formula, symmetry, case, theory, remark, result, experiment
face-centered cubic Ar, -, -, rVV10, doubtful, orientationally averaged effective hole mass (harmonic average) 2.240 mₑ, -
C7H3ClN2O2, P-1, +1.5% (001) biaxial strain, r²SCAN+D3(BJ), -, atomic volume 12.4 Å³ per atom, "unstrained C7H3ClN2O2 (P-1): volume = 12.91 Å³/atom (294 K, diffraction)"
Cu4HfGeO8, C2/m, -, DFT-r2SCAN, -, atomic volume 10.8 Å³ per atom, -
Cu3VSe2Te2, Cmm2, P1 order, MACE-MPA-0 (machine-learned potential), -, atomic volume 24.5 Å³ per atom, -